1. GaSnO3 (space group P-31m), on the lattice of AlSnO3: HSE06 hybrid DFT calculated smallest direct gap 3.629 eV
2. cubic Si3P4 (space group P-43m), at the lattice parameters of Si3As4: HSE06+D3(BJ) calculated smallest direct gap 1.479 eV
3. cubic Rb2PdH6 (space group Fm-3m): mBJ calculated smallest direct gap 5.045 eV
4. rhombohedral Bi2Te3 (space group R-3m), uniaxial [0001] strain of +2.4%: HISS calculated smallest direct gap 1.133 eV, hole mass (harmonic mean over directions) 0.250 m_e; vs expt.: unstrained Bi2Te3 (R-3m): smallest direct gap = 0.18 eV, hole mass = 0.21 m_e (300 K)
5. orthorhombic Sc2S2Te (space group Immm), +3% biaxial (001) strain at constant perpendicular cell length: DFT (PBEsol) calculated smallest direct gap 1.204 eV
6. InScAl2N4 (space group P3m1), on the lattice of InGaAl2N4: DFT (PBEsol) calculated smallest direct gap 1.644 eV
7. hexagonal LaF3 (space group P6_3/mmc): SCAN calculated smallest direct gap 7.018 eV; vs expt.: LaF3 (P-3c1): band gap = 11.2 eV (at an unstated temperature)
8. open-framework Si (Si24), uniaxial [001] strain of -0.8%: HSE06 hybrid DFT calculated smallest direct gap 1.111 eV, hole mass (harmonic mean over directions) 0.294 m_e, energy relative to the unstrained cell 0.622 meV/atom, uniaxial stress, positive in tension -1.129 GPa; vs expt.: unstrained Si (Cmcm): smallest direct gap = 1.51 eV (single crystal, optical absorption); unstrained Si (Fd-3m): hole mass = 0.49 m_e (300 K)
9. monoclinic Y4SiO8 (space group C2/m), at a pressure of 6 GPa: HSE06@PBE calculated smallest direct gap 5.442 eV
10. orthorhombic Sc2CuAgTe4 (space group Ima2): r2SCAN0 calculated smallest direct gap 1.956 eV
11. monoclinic Bi2YS4Cl (space group C2/m): M06-HF calculated smallest direct gap 7.326 eV
12. tetragonal CdSnZn2Te4 (space group I-4), -0.75% (001) biaxial strain: GLLB-SC calculated smallest direct gap 1.663 eV
13. trigonal CdZn2SeTe2 (space group P3m1): PBEsol+U calculated smallest direct gap 0.156 eV
14. tetragonal Ni2OCl2 (space group I4_1/amd): r2SCAN meta-GGA calculated smallest direct gap 0.761 eV
15. monoclinic Ag2ZnSnSTe3 (space group Cm), -2% (001) biaxial strain: HSE06 hybrid DFT calculated smallest direct gap 0.463 eV
16. rhombohedral Y2PdZnO6 (space group R-3): DD-RSH-CAM calculated smallest direct gap 4.331 eV
17. orthorhombic Li9BiSb2 (space group Immm): HSE06 hybrid DFT calculated smallest direct gap 1.148 eV, hole mass (harmonic mean over directions) 0.256 m_e
18. macedonite (PbTiO3), under +1.5% shear between [110] and [001]: TASK calculated smallest direct gap 4.050 eV
19. monoclinic Hg3Zn3Se4Te2 (space group Cm), -0.8% (100) biaxial strain: HSE06 hybrid DFT calculated smallest direct gap 0.788 eV, energy relative to the unstrained cell 1.093 meV/atom, mean in-plane stress, positive in tension -0.605 GPa
20. rhombohedral TlInB2O6 (space group R-3), -1% (11-20) biaxial strain: HSE06@PBE calculated smallest direct gap 3.846 eV
21. monoclinic La2ScInO6 (space group C2/m): HSE06 hybrid DFT calculated smallest direct gap 5.868 eV
22. orthorhombic Na2FeC5N6H4O3 (space group Pnnm), -2% (001) biaxial strain: DSH calculated smallest direct gap 6.063 eV; vs expt.: unstrained Na2FeC5N6H4O3 (Pnnm): optical gap = 2.5 eV (single crystal, along c, 100 K, polarized absorption)
23. tetragonal PbCaSn2O6 (space group P4/mmm): HSE06 hybrid DFT calculated smallest direct gap 3.451 eV
24. monoclinic Sn3HfSSe7 (space group Cm), uniaxial [010] strain of +0.5%: r2SCAN meta-GGA calculated smallest direct gap 0.669 eV
25. wadsleyite (Mg2SiO4) (space group Imma), +1.2% biaxial strain in the (001) plane: DFT (PBEsol) calculated smallest direct gap 4.489 eV; vs expt.: unstrained Mg2SiO4 (forsterite, Pnma): band gap = 8.7 eV (300 K, normal-incidence specular reflectance)
26. tetragonal LaLuAl2O6 (space group P4/mmm), at a pressure of 3 GPa: HSE06 hybrid DFT calculated smallest direct gap 5.236 eV, hole mass (harmonic mean over directions) 0.808 m_e
27. cubic SrHfGe2O6 (space group F-43m), at the lattice parameters of SrHfPb2O6: PBE0 calculated smallest direct gap 3.911 eV
28. monoclinic HgN6 (space group P2_1/c), +1.5% (100) biaxial strain: HSE06+D3(BJ) calculated smallest direct gap 3.695 eV
29. monoclinic SnC2O4 (space group C2/c): DFT-LDA calculated smallest direct gap 2.410 eV
30. tetragonal AgCdHgBSe4 (space group I-4), uniaxial [100] strain of +2%: GW (G0W0@r2SCAN) calculated smallest direct gap 0.728 eV
31. trigonal CsKGe2P2 (space group P3m1): HSE06 hybrid DFT calculated smallest direct gap 1.081 eV, median energy of the optical transitions 4.289 eV
32. monoclinic InGa3Te2Se2 (space group Cm): M06 (remark: doubtful: the result may owe much to the strain of another method's geometry) calculated smallest direct gap 1.483 eV